DFT results

Sn2SeTe (R-3m) by PET-MAD-S 1.6 (machine-learned potential) -> mean atomic volume 29.9 Å³/atom
Li2TaNbO6 (R3), +1.5% shear strain between [11-20] and [0001] by DFT-LDA -> electron band mass 1.12 m_0
sulvanite-type Cu3TaSe4 by PBE0 -> calculated direct gap E_g,dir 3.773 eV
Rb3BiSbCl9 (P3m1) by DFT (PBE) -> ρ_calc 3.082 g cm⁻³, mean nearest-neighbour distance 2.843 Å, cell length a 7.727 Å, unit cell dimension c 9.443 Å, average distance from the Rb site to its 12 nearest neighbors 3.869 Å
In2PSb (P3m1) by PBE+D3 -> formation energy per atom -0.15 eV/atom
Pb2ZrTiO6 (Pmm2), +0.75% biaxial strain in the (010) plane by PBE0 -> calculated band gap 4.10 eV
KLaTi2O6 (P4/mmm) by DFT (PBEsol) -> mean atomic volume 11.8 Å³/atom
GaAlO3 (R32) by LDA (VWN) -> calculated band gap 4.01 eV; vs experiment: GaAlO3 (alloy, R-3c): band gap 6.45 eV (film, XPS energy-loss onset)
cubic LaCrO3 by r2SCAN meta-GGA (remark: not the ground state) -> largest atomic spin magnetic moment 2.734 μ_B; vs experiment: LaCrO3 (Pnma): ordered moment 2.8 μB (powder, for Cr, neutron diffraction)
W2GeSi3 (Cmmm) by SevenNet-0 (machine-learned potential) -> formation energy per atom -0.29 eV/atom
ScInAl2N4 (I-4), -2% biaxial strain in the (001) plane by DFT (PBEsol) -> static relative permittivity 10.6
RbH8AlN4 (P4/n) by DFT (PBE) -> electron band mass 0.42 m_0
Mn2ZnCoGe2 (P-6m2) by PET-OMat-S (machine-learned potential) -> Voigt–Reuss–Hill shear modulus 32.36 GPa, Hill-averaged Young's modulus 87.45 GPa, second-order elastic constant C11 170.8 GPa, second-order elastic constant C12 118.8 GPa, second-order elastic constant C13 39.04 GPa, second-order elastic constant C33 162.6 GPa
MoSTe, sheet, -2% uniaxial strain along a shortest lattice vector by DFT (PBEsol) (remark: doubtful) -> EA 4.79 eV
Hg4SeTe3 (R3m), -1.5% biaxial strain in the (0001) plane by DFT (PBEsol) -> strain energy 3.668 meV/atom, average of the two in-plane principal stresses (tension taken as positive) -1.175 GPa
PbGeSi14 (P-4m2) by vdW-DF (remark: doubtful: it includes the strain energy of another functional's geometry) -> formation energy per atom 0.13 eV/atom
SiGeO4 (I41md) by DFT (PBEsol) -> cell length a 6.099 Å, unit cell dimension c 5.568 Å, ρ_calc 5.283 g cm⁻³, mean nearest-neighbour distance 1.788 Å
MnCl2 (C2/m) by DFT (PBE) -> calculated band gap 2.03 eV
GaAlNAs (P3m1) by PET-OMAD-S (machine-learned potential) (remark: without LO-TO splitting) -> top zone-centre optical mode 650 cm^-1
KRbAl2Ge2O8 (P3), +2% biaxial strain in the (0001) plane by DFT (PBE) -> lattice strain perpendicular to the (0001) planes -0.700 %
PbMg4Se5 (Imm2) by vdW-DF2 (remark: doubtful: it includes the strain energy of another functional's geometry) -> formation energy per atom -1.21 eV/atom
Cs2HfCl6 (Fm-3m) by DFT (PBE) -> calculated direct gap E_g,dir 4.228 eV; vs experiment: optical gap 5.6 eV (powder, photoluminescence excitation maximum of the intrinsic 375 nm emission)
TaW2Cr2 (I4/mmm) by DFT (PBE) -> ρ_calc 14.60 g cm⁻³, mean nearest-neighbour distance 2.651 Å, cell length a 3.085 Å, unit cell dimension c 15.60 Å, average distance from the Cr site to its 8 nearest neighbors 2.619 Å
RuAl2 (I4/mmm), -1% uniaxial strain along [100] by DFT (PBE) -> lowest ω_opt(Γ) (< 0 if imaginary) 245.9 cm^-1
CsCl-type CdAg by DFT (PBEsol) -> polycrystalline Poisson's ratio ν (Hill average) 0.399
vacancy-ordered double perovskite Rb2WCl6, -2% biaxial strain in the (111) plane by DFT (PBEsol) -> cell length a 9.727 Å, ρ_calc 4.098 g cm⁻³, mean nearest-neighbour distance 2.590 Å, distance from chlorine to the closest atom in its first coordination shell 2.357 Å, longest Cl–neighbour distance in the first coordination sphere 2.357 Å, lattice strain perpendicular to the (111) planes 1.257 %; vs experiment: unstrained Rb2WCl6 (Fm-3m): a = 10.02 Å (synchrotron powder X-ray diffraction)
RuCoNiAl3 (P3m1) by SCAN (remark: doubtful: it includes the strain energy of another functional's geometry) -> formation energy per atom -0.76 eV/atom
GeBi2STe3, 2D slab, +1.5% uniaxial strain in its plane, at right angles to a shortest lattice vector by DFT (PBE) (remark: doubtful) -> VBM depth below vacuum 5.26 eV
HfZr4N5 (C2/m) by MACE-MPA-0 (machine-learned potential) (remark: without LO-TO splitting) -> top zone-centre optical mode 488 cm^-1
InScO3 (P63/mmc) by DFT (PBE) -> calculated band gap 2.44 eV
ZnSnN2 (R3m), at 3 GPa by DFT (PBEsol) -> relative volume change -2.004 %
Mo2S2SeTe (P3m1), +3% biaxial strain in the (0001) plane, other dimensions held by HSE06@PBE -> calculated band gap 0.68 eV